First-principles data

When monoclinic LaLuS₂F₂ [C2/m] is calculated with r²SCAN, the theoretical Eg is 2.59 eV. We ran MACE-MPA-0 (machine-learned potential) on tetragonal gadolinium osmium silicide (GdOs₂Si₂) [I4/mmm] and found that its atomic volume is 17.2 Å³ per atom. When Li2AlIrO4 [P2/m] (+1% biaxial strain in the (100) plane) is calculated with HSE06, the theoretical Eg is 3.37 eV. When monoclinic BaSr₅SSe₃Te₂ [Cm] is calculated with DD-RSH-CAM, the theoretical Eg is 3.27 eV. When Mo4V2C3 [P31m] is calculated with HSE06, the density of states N(E) averaged over approximately EF ± 0.2 eV is 0.372 states/eV per atom, the GH is 169.2 GPa, the VRH Young's modulus is 424.4 GPa, the single-crystal elastic constant C11 is 555.7 GPa, the single-crystal elastic constant C12 is 133.3 GPa and the single-crystal elastic constant C13 is 174.2 GPa. We ran r²SCAN on hexagonal Pt₂AsTe [P-6m2] and found that its density of states N(E) averaged over approximately EF ± 0.2 eV is 0.617 states/eV per atom, its mean Fermi velocity ⟨vF⟩ is 5.556 10⁵ m/s, its free-carrier plasma energy averaged over all directions is 6.366 eV, its intraband plasma energy for polarisation parallel to the basal plane is 5.994 eV, its unscreened plasma frequency along c is 7.051 eV and its directionally averaged resistivity–mean free path product is 9.202 10⁻¹⁶ Ω m². When monoclinic hafnium tantalum niobium carbide (HfTaNbC₂) [C2] is calculated with optB88-vdW, the density of states N(E) averaged over approximately EF ± 0.4 eV is 0.341 states/eV per atom. When tetragonal intermetallic MoPt₂Au [P4/mmm] is calculated with EAM (force field), the K0 is 190 GPa. When wadsleyite (Mg2SiO4) [Imma] is calculated with B3PW91, the theoretical Eg is 6.91 eV. When Mg2SiO4 (Pnma) is measured, the optical gap is 8.4 eV (optical absorption and reflectivity). When tetragonal potassium gold carbide (KAuC₂) [P4₂/mmc] is calculated with optB88-vdW (remark: without LO-TO splitting), the highest Γ-point phonon frequency is 2010 cm^-1. When KAuC2 (P4/mmm) is measured, the highest zone-centre phonon is 1997 cm⁻¹ (powder, Raman). We ran HSE06 on rhombohedral lithium lead antimonide (Li₄PbSb₂) [R-3m] and found that its mass per unit volume is 5.063 g/cm³, its average nearest-neighbor distance ⟨dNN⟩ is 2.837 Å, its lattice constant a is 4.737 Å, its lattice constant c is 24.23 Å and its Pb-site bond length averaged over the 14 nearest neighbours is 3.318 Å. We ran PET-OMat-S (machine-learned potential) on rock-salt YAs [Fm-3m] and found that its atomic volume is 24.8 Å³ per atom. As measured, YAs (Fm-3m) has a volume of 24.21 Å³/atom (diffraction). We ran PBEsol on rhombohedral sodium lanthanum titanium oxide (NaLaTi₂O₆) [R3] and found that its ΘD (elastic) is 401.5 K. We ran SevenNet-0 (machine-learned potential) on Nb5Mo [Cmmm] and found that its K0 is 193 GPa. When hexagonal intermetallic HfPt₂Ga [P6₃/mmc] ((11-20) biaxial strain, ε = +0.75%) is calculated with HISS, the atomic volume is 17.0 Å³ per atom. We ran r²SCAN on monoclinic calcium niobium oxide (Ca₃Nb₂O₈) [C2/m] and found that its lowest optical-branch frequency at the BZ center (negative for an imaginary mode) is 55.77 cm^-1, its mean clamped-ion dielectric constant is 3.310 and its n_avg (long-wavelength limit, mean over directions) is 1.819.